First-principles data

crystal	space group	system	functional	remark	result	expt.
zincblende copper monobromide	-	+3% (001) biaxial strain, out-of-plane dimension fixed	PBEsol	without LO-TO splitting	highest phonon wavenumber at q = 0 (without LO–TO splitting) 119 cm-1	unstrained CuBr (F-43m): highest zone-centre phonon 138 cm⁻¹ (single crystal, 80 K, Raman)
ClPW	-	nanosheet, in-plane εxx = εyy = +4%	HSE06@PBE	-	calculated energy gap 1.27 eV	-
Al5CoCu	Cm	-	MACE-MPA-0 (machine-learned potential)	-	cell volume per atom 14.3 Å³ per atom	-
orthorhombic silicon(IV) sulfide	Ibam	-	PET-OMAD-S+D3(BJ) (machine-learned potential)	-	ΔEf -0.76 eV/atom	formation enthalpy -250.6 kJ/mol (298 K)
LaAlO3 (lanthanum aluminum oxide)	P3m1	-	B3LYP	-	calculated direct band gap 4.752 eV	LaAlO3 (R-3c): band gap 5.6 eV (single crystal, optical measurement)
Ge2Sn3Si3	R3m	at 1 GPa	MACE-MPA-0 (machine-learned potential)	-	cell volume per atom 25.9 Å³ per atom	-
Y2CoMnO6	P-6m2	-	PBE	-	ΔEf -2.43 eV/atom	-
LaTe	Pm-3m	-	r2SCAN	-	N(E) within ~0.2 eV of EF 0.994 states/eV per atom; Fermi-surface average of vF 3.844 10⁵ m/s; Hill shear modulus 27.79 GPa; Young's modulus (Voigt–Reuss–Hill average) 72.31 GPa; E − E_rocksalt 163.5 meV per atom; Voigt-Reuss-Hill Poisson ratio ν_VRH 0.301	-
ZrTiO4	P21212	-	HSE03	-	calculated energy gap 3.96 eV	ZrTiO4 (alloy, Pbcn): band gap 3.65 eV (diffuse reflectance at room temperature)
GeBr4 (tetrabromogermane)	P21/c	at p = 3 GPa	LDA	doubtful	hole conductivity effective mass (directional harmonic mean) 0.975 mₑ	-
In2NAs	P-4m2	-	PBE	-	unit-cell parameter a 3.957 Å; c-axis lattice parameter 5.648 Å; mass density 5.983 g/cm^3; mean nearest-neighbor separation 2.360 Å	-
thortveitite-type magnesium diarsenate	-	-	PBE	-	average of the 6 shortest interatomic distances from the Mg site 2.136 Å	-